Calculated properties

When Eu3LaRh2Si6 (P6/mmm) is calculated with r²SCAN, the mean atomic volume is 21.2 Å³/atom.
We ran r2SCAN+rVV10 on Sr3Fe2O5(OH)2·2H2O (C2) and found that its mean atomic volume is 10.8 Å³/atom.
When InKTe (P63/mmc) is calculated with r²SCAN, the mean atomic volume is 34.8 Å³/atom.
We ran r²SCAN on BeCu2Zn (P4/mmm) and found that its mean atomic volume is 11.0 Å³/atom.
We ran GGA-PBE on NdNi2Si2 (I4/mmm) and found that its mean atomic volume is 15.8 Å³/atom. As measured, it has a volume of 15.53 Å³/atom (diffraction).
We ran GGA-PBE on B2NiSc (Pnma) and found that its mean atomic volume is 10.4 Å³/atom.
We ran r2SCAN+rVV10 on MnP-type iron(II) sulfide and found that its mean atomic volume is 14.5 Å³/atom. Experimentally, FeS (P-62c) has a volume of 15.11 Å³/atom (diffraction).
We ran r2SCAN0 on magnesite (MgCO3) (R-3c) and found that its mean atomic volume is 9.1 Å³/atom. As measured, it has a volume of 9.31 Å³/atom (297 K, diffraction).